[EAM (force field)] intermetallic Pd2Au2Ag3 in C2/m: shear modulus (Hill average) = 37.62 GPa, Young's modulus (Hill average) = 104.0 GPa, Poisson's ratio (Hill average) = 0.383, longitudinal speed of sound in a polycrystal = 3.807 km/s, transverse speed of sound in a polycrystal = 1.659 km/s, elastic Debye temperature = 220.7 K
[GFN1-xTB (tight binding)] delta-VN: bulk modulus = 159 GPa; vs expt.: VN (Fm-3m): bulk modulus 267.7 GPa (film, from elastic constants measured by line-focus acoustic microscopy)
[HSE06 hybrid DFT] calcium tantalum platinum silicide (Ca2TaPt3Si4) in C222: density of states within about 0.4 eV of the Fermi level = 0.306 states/eV per atom
[HSE06 hybrid DFT] Ca2Rh3Al in R-3m, neutral Al vacancy, 24-atom cell: density of states within about 0.4 eV of the Fermi level = 0.389 states/eV per atom
[PBEsol+SOC] L21 DyAu2In: density of states within about 0.2 eV of the Fermi level = 1.936 states/eV per atom, largest spin moment on one atom = 4.538 μB, largest orbital moment on one atom, in size = 3.060 μB
[r2SCAN meta-GGA] indium gallium aluminum antimonide (In2GaAl3Sb6) in Pm, O_i⁰, 24-atom cell, from the pure elements: defect formation energy = -2.13 eV
[LC-ωPBE] In5GaP3As3 in Cm, neutral As vacancy (site 2 of 3), 36-atom cell (remark: doubtful): theoretical widest gap near the Fermi level = 4.109 eV, theoretical gap between filled and empty levels = 4.109 eV, net spin moment of the cell = 1 μB
[r2SCAN meta-GGA] Pd3PtGe2 in C2/c, (001) surface, 7.6 Å film: surface energy = 1.29 J/m2
[vdW-DF2] triclinic CaGe2O5: theoretical widest gap near the Fermi level = 2.628 eV, theoretical gap between filled and empty levels = 2.628 eV
[PET-MAD-S 1.6 (machine-learned potential)] Sc3Ru2Ga in P4/mmm: elastic constant C44 = 49.20 GPa, Poisson's ratio (Hill average) = 0.274, longitudinal speed of sound in a polycrystal = 5.414 km/s, transverse speed of sound in a polycrystal = 3.021 km/s, elastic Debye temperature = 389.0 K
[r2SCAN meta-GGA] intermetallic Ti3WRu4 in R-3m, (11-20) slab, 8.6 Å film: surface energy = 2.42 J/m2
[PBEsol+SOC] O3-CoO2, two-dimensional structure, 1 layer: work function = 7.64 eV
[r2SCAN+SOC] Mg3Y3Ir2Au in P-62m, (10-10) surface, 19.1 Å film: density of states within about 0.2 eV of the Fermi level = 0.576 states/eV per atom
[TASK] SrBi2ZrO6 in R3, neutral Bi-on-Sr antisite, 40-atom cell (remark: doubtful): theoretical widest gap near the Fermi level = 1.627 eV
[HSE06 hybrid DFT] TaNi2Te3, Pd substituting for Ni (9-fold site) in a sheet, 1 in 12: density of states within about 0.4 eV of the Fermi level = 0.275 states/eV per atom
[r2SCAN meta-GGA] TlNbOF4 in C2, (100) slab, 4.6 Å film: electron affinity = 3.79 eV
[r2SCAN+SOC] scandium rhodium arsenide (ScRhAs) in P-62m, (10-10) slab, 5.7 Å film: density of states within about 0.2 eV of the Fermi level = 0.543 states/eV per atom
[r2SCAN+D3(BJ)] intermetallic Ti2Al in Pnma, (001) slab, 12.6 Å film: surface energy = 2.38 J/m2
[HSE06 hybrid DFT] SrAgCu2Sb2 in P-3m1, Ga substituting for Sb, 1 in 8: density of states within about 0.4 eV of the Fermi level = 0.278 states/eV per atom
[DD-RSH-CAM] strontium bismuth aluminum oxide (SrBi2Al2O7) in R32: theoretical widest gap near the Fermi level = 6.050 eV, theoretical gap between filled and empty levels = 6.050 eV
[HSE06 hybrid DFT] SnSi4C2Ge3 in Imm2, (100) slab, 5.2 Å film (remark: doubtful: it includes the strain energy of another functional's geometry): surface energy = 1.10 J/m2
[PBEsol+DMFT] CrSi4P4 in P1, V_Si⁰ (site 4 of 4), 36-atom cell: largest lasting moment of a d shell in the paramagnet = 3.520 μB, largest instantaneous moment of a d shell = 3.706 μB
[EAM (force field)] intermetallic MoCo2Ni in I-4m2, (100) slab, 3.5 Å film: surface energy = 2.01 J/m2
[DFT (PBEsol)] zirconium aluminum silicide (Zr2AlSi2) in Immm: bulk modulus = 141 GPa
[HSE06 hybrid DFT] rubidium silver indium chloride (RbAgInCl6) in C2, (100) slab, 10.4 Å film: theoretical band gap = 0.00 eV
[HSE06 hybrid DFT] scandium palladium arsenide (ScPd4As2) in P4_2/mnm, (001) slab, 10.0 Å film (remark: doubtful: it includes the strain energy of another functional's geometry): surface energy = 1.16 J/m2
[r2SCAN meta-GGA] Al2PAs in C2/m, Ge_P, 1 in 12: density of states within about 0.4 eV of the Fermi level = 0.212 states/eV per atom
[r2SCAN meta-GGA] Ag5In in R3m, Mg substituting for In, 1 in 4 (remark: doubtful): substitution energy = -0.62 eV
[PET-OMat-S (machine-learned potential)] hafnium zirconium nitride (HfZrN2) in P6_3/mmc: energy of formation = -1.83 eV/atom
[HSE06 hybrid DFT] titanium molybdenum telluride (TiMo3Te8) in Pmm2: density of states within about 0.4 eV of the Fermi level = 0.305 states/eV per atom
[r2SCAN meta-GGA] tantalum niobium carbide (Ta8Nb2C5) in P-1, Mn_Ta (site 1 of 4), 1 in 16: lattice constant a = 3.106 Å, lattice constant b = 7.309 Å, lattice constant c = 9.587 Å, mean distance from the doped site to its 3 nearest neighbours = 2.158 Å, change in volume per atom = -0.811 %
[r2SCAN meta-GGA] LaNi2SbN in Cmcm: volume = 16.3 Å³/atom